{"compound": "Ge3Sn", "space_group": "P3m1", "method": "GFN1-xTB (tight binding)", "minimum optical phonon frequency ω_min at the Γ point (imaginary modes negative) [cm-1]": 38.30}
{"compound": "rhombohedral CaSnNCl", "space_group": "R3m", "system": "lattice parameters set to PbSnNCl values", "method": "r2SCAN+D3(BJ)", "computed minimum direct energy gap [eV]": 1.899}
{"compound": "4H-SiC", "space_group": "P63mc", "system": "+1.6% biaxial strain in the (0001) plane", "method": "PET-MAD-S 1.6 (machine-learned potential)", "mean atomic volume [A^3/atom]": 10.7, "expt.": "unstrained SiC (R3m): volume = 10.36 Å³/atom (diffraction)"}
{"compound": "hexagonal Ni-In compound NiIn3", "space_group": "P6_3/mmc", "method": "DFT-LDA", "mean density of states in a window of roughly ±0.2 eV centred on EF [states/eV per atom]": 0.477, "relative energy vs. the Immm polymorph [meV per atom]": 164.9}
{"compound": "orthorhombic AuInZr2O6 (gold indium zirconium oxide)", "space_group": "Pmm2", "method": "SevenNet-0 (machine-learned potential)", "formation energy [eV per atom]": -2.08}
{"compound": "L10 NiFe", "system": "-1.5% (100) biaxial strain", "method": "SevenNet-l3i5 (machine-learned potential)", "remark": "without LO-TO splitting", "highest phonon wavenumber at q = 0 (without LO–TO splitting) [cm-1]": 250}
{"compound": "NiAl4", "space_group": "C2/m", "system": "at 10 GPa", "method": "GGA-PBE", "mean density of states in a window of roughly ±0.2 eV centred on EF [states/eV per atom]": 0.350}
{"compound": "orthorhombic Sn5GeSi4", "space_group": "Imm2", "system": "-1% (001) biaxial strain", "method": "WC", "computed Eg [eV]": 0.28}